Calculated properties

Task: estimate the MS-B86bl result for Cr2PdTe6 in P-31m (remark: doubtful: it includes the strain energy of another functional's geometry).
Answer: formation energy -0.3 eV per atom

Task: estimate the optB88-vdW result for the (1 0 0) surface of CoPtNi2 in I4/mmm (5.4-Å-thick slab).
Answer: magnetic moment 0.9 μB per atom

Task: estimate the GGA-PBEsol result for Sc5GeS4 in I4/m.
Answer: elastic constant C33 255.3 GPa, elastic constant C44 42.67 GPa, Poisson's ratio (Hill average) 0.247, longitudinal speed of sound in a polycrystal 6.804 km/s, transverse speed of sound in a polycrystal 3.946 km/s and elastic Debye temperature 500.3 K

Task: estimate the LDA result for a neutral calcium-on-strontium antisite defect (site 1 of 2) in Sr2CaPbS4 in P2/m (32-atom simulation cell).
Answer: calculated widest gap near the Fermi level 2.185 eV and calculated gap between filled and empty levels 2.185 eV

Q: What does r²SCAN give for Pb8Se3S3 in C2/m?
A: The formation energy is -0.4 eV per atom.

Q: What does HSE give for the (1 0 0) surface of WV2O6 in P42/mnm (7.0-Å-thick slab) (remark: doubtful: the run may have ended in a false, metastable or unconverged electronic or spin state)?
A: The ionization energy is 6.6 eV.

Q: What does r²SCAN+D3(BJ) give for a sheet of VSn2PtS8 in Cm (2-layer-thick film)?
A: The largest spin moment on one atom is 1.162 μB.

Q: What does DD-RSH-CAM give for In substituting for Bi in GeBi2Te4 in R-3m (1 in 8)?
A: The calculated widest gap near the Fermi level is 0.718 eV and the calculated gap between filled and empty levels is 0.718 eV.
Measurements on undoped GeBi2Te4 (R-3m) find a band gap of 0.2 eV.

Q: What does r²SCAN give for NaTlS2 in C2/m?
A: The bulk modulus is 46 GPa.

Q: What does GGA-PBEsol give for the (1 0 0) surface of BaAuIn3 in I4mm (9.5-Å-thick slab)?
A: The density of states within about 0.2 eV of the Fermi level is 0.593 states/eV per atom.

Task: estimate the r²SCAN result for Mg6ZnInGa in P-62c.
Answer: density 3.573 g/cm³, mean distance to the nearest neighbour 2.865 Å, lattice constant a 7.976 Å, lattice constant c 6.675 Å, mean distance from Ga to its 11 nearest neighbours 3.038 Å and mean distance from In to its 11 nearest neighbours 3.062 Å

Task: estimate the HSE result for the (1 1 0) surface of SrYAgSSe2 in Cmcm (3.9-Å-thick slab).
Answer: electron affinity 3.2 eV